Computed values

vdW-DF-cx gives B4 Co3 Fe4 Ni1 (#38) a net magnetic moment of 0.84 μB per atom.
rev-vdW-DF2 predicts that β-O (#166) has a net magnetic moment of 1.00 μB per atom.
GGA-PBEsol gives CrMn2Co (Fm-3m) (+0.8% biaxial strain in the (110) plane) (remark: doubtful) a net magnetic moment of 1.21 μB per atom.
r2SCAN meta-GGA gives Cd1 Cr1 Ru2 Zn1 (#59) (using the CrRu2ZnGa cell parameters) a net magnetic moment of 0.20 μB per atom.
DFT-LDA predicts that Al4 Fe3 Mn1 (#123) has a net magnetic moment of 0.43 μB per atom.
rev-vdW-DF2 gives Hf2 Se4 Te2 V1 (#8) a net magnetic moment of 0.15 μB per atom.
HSE06 hybrid DFT gives Cs2 F5 Mn1 (#123) (+0.5% isotropic strain within the (001) plane) (remark: not the ground state) a net magnetic moment of 0.50 μB per atom.
WC predicts that Cr1 Mn1 W2 (#225) (using the Nb2CrMn cell parameters) has a net magnetic moment of 0.00 μB per atom.
optB86b-vdW gives Fe3CoMnNi (P4mm) (+1.6% biaxial strain in the (001) plane) a net magnetic moment of 1.79 μB per atom.
r²SCAN+rVV10 gives Mn1 Se4 Si1 (#12) a net magnetic moment of 0.49 μB per atom.
TM gives ZrMnGaC (P-6m2) a net magnetic moment of 0.35 μB per atom.
r2SCAN meta-GGA gives Li2EuGeS4 (I-42m) (+1.5% biaxial strain in the (100) plane, other dimensions held) a net magnetic moment of 0.88 μB per atom.
GGA-PBEsol predicts that Co1 Ga2 O6 (#58) (FM state) has a net magnetic moment of 0.33 μB per atom.
r2SCAN meta-GGA gives Ru2Ir9Co (P4/mmm) (+0.5% biaxial strain in the (100) plane) (remark: doubtful) a net magnetic moment of 0.17 μB per atom.
OFR2 gives Pb2RuTaO6 (P4/mmm) (-2% biaxial strain in the (110) plane) a net magnetic moment of 0.10 μB per atom.
TM predicts that rhombohedral BiFeO3 (#161) has a net magnetic moment of 0.00 μB per atom. Measurements on BiFeO3 (perovskite) find a saturation moment per atom of 0.01 μB (in a saturating field, 5 K, weak ferromagnetism of canted antiferromagnet, epitaxial film, SQUID magnetometry).
HSE06 hybrid DFT gives Hf3Co4Al (R-3m) a net magnetic moment of 0.40 μB per atom.
GGA-PBEsol gives Fe1 Mn1 Ni2 (#47) (+3% [001] uniaxial strain, lateral dimensions fixed) (remark: not the ground state) a net magnetic moment of 1.33 μB per atom.
r²SCAN-L gives Nb2 S8 V1 W1 (#25) (remark: doubtful) a net magnetic moment of 0.19 μB per atom.
HSE03 predicts that RuCo2NiAl4 (P4/mmm) (-1.2% biaxial strain in the (100) plane) has a net magnetic moment of 0.20 μB per atom.
r²SCAN-L predicts that Ta4FeIr3 (I4/mmm) (on the lattice of Hf4FeIr3) has a net magnetic moment of 0.26 μB per atom.
GGA-PBEsol gives Fe1 Pt9 Ti2 (#123) (remark: not the ground state) a net magnetic moment of 0.40 μB per atom.
GGA-PBEsol gives Ba2 F6 Fe1 Pb1 (#123) (using the Ba2FePbO6 cell parameters) a net magnetic moment of 0.26 μB per atom.
DFT-LDA predicts that Fe2WCSn (P4/mmm) (+2% biaxial strain in the (001) plane, other dimensions held) has a net magnetic moment of 0.65 μB per atom.
PBEsol+SOC gives As2 Ce1 Ru2 (#139) a net magnetic moment of 0.09 μB per atom. Experimentally, it has a saturation moment per atom of 0.234 μB (powder, in a saturating field, along c, 2 K, high-field magnetisation along the easy axis).
GGA-PBEsol predicts that Co3Ir2Si5 (P4/mmm) has a net magnetic moment of 0.07 μB per atom.
HSE06 hybrid DFT predicts that C1 Mn2 Si2 Ti2 (#139) has a net magnetic moment of 1.07 μB per atom.
HSE06 hybrid DFT gives Ag2 Cu1 F8 Sr1 (#82) a net magnetic moment of 0.08 μB per atom.
WC gives Fe1 O4 Sr2 (#139) (up-up-down-down spin configuration) a net magnetic moment of 0.00 μB per atom.
HSE06 hybrid DFT predicts that Mo1 S8 Ti2 Zr1 (#10) (-2.25% [100] uniaxial strain, lateral dimensions fixed) has a net magnetic moment of 0.17 μB per atom.
vdW-DF predicts that Li1 Ni3 (#139) has a net magnetic moment of 0.31 μB per atom.
HSE06 hybrid DFT predicts that Cl2 Cr1 F4 La1 (#139) (opposite spins on successive (101) layers) has a net magnetic moment of 0.00 μB per atom.